Simulation summary

Al2S2Te (I41md) (on the lattice of Ga2S2Te) was studied in r²SCAN0, where its calculated band-gap energy equals 4.53 eV. Within evGW0@r²SCAN, NaLaSnO4 (P4/nmm, tetragonal) is found to have a calculated band-gap energy of 4.26 eV. Within DFT-LDA, VRu2Zn (Fm-3m, cubic) (at a pressure of 10 GPa) is found to have a calculated band-gap energy of 0.00 eV. Within HSE06 hybrid DFT, NbRuSb half-Heusler ((001) in-plane biaxial strain of -1.2%) is found to have a calculated band-gap energy of 0.98 eV. Within TM, V8Ir (I4/mmm, tetragonal) is found to have a calculated band-gap energy of 0.00 eV. 1T-TiSe2 (+2.4% strain along [1-100], no Poisson relaxation) was studied in vdW-DF3-opt1, where its calculated band-gap energy equals 0.00 eV. When unstrained TiSe2 (1T, normal state (1x1x1), P-3m1) is measured, the band gap is 0.07 eV (300 K, earlier equilibrium experiments). GaAl2As3 (I-4m2, tetragonal) (at a pressure of 2 GPa) was studied in evGW0@r²SCAN, where its calculated band-gap energy equals 1.64 eV. Within DFT (PBEsol), Ti3InN2 (P63/mmc, hexagonal) is found to have a calculated band-gap energy of 0.00 eV. Within HSE12s, La4NiIn3 (Pmm2, orthorhombic) is found to have a calculated band-gap energy of 0.00 eV. Within HSE06 hybrid DFT, Ba2SrCaO4 (P2/m) is found to have a calculated band-gap energy of 3.62 eV. SrLa (P-6m2, hexagonal) was studied in MN15-L, where its calculated band-gap energy equals 0.00 eV. Within PBEsol+U, wolframite-type NiWO4 ((001) in-plane biaxial strain of -1%) (remark: not the ground state) is found to have a calculated band-gap energy of 2.34 eV. As measured, NiWO4 (P2/c) has an optical gap of 3.0 eV (from a Tauc plot that assumes an indirect gap, at room temperature, by optical absorption, on a platelet of compacted powder). ordered Rb0.5Cs0.5ZnAs (P-3m1, trigonal) was studied in PBE0, where its calculated band-gap energy equals 1.65 eV. Within DFT (PBEsol), Cd3SSeTe (P3m1, trigonal) is found to have a calculated band-gap energy of 0.00 eV. Within GFN1-xTB (tight binding), Ge3Si (R3m) is found to have a calculated band-gap energy of 0.21 eV. Within DFT-LDA, chalcopyrite CuGaS2 (I-42d, tetragonal) is found to have a calculated band-gap energy of 1.16 eV. As measured, CuGaS2 (I-42d) has a band gap of 2.43 eV (chalcopyrite, 300 K).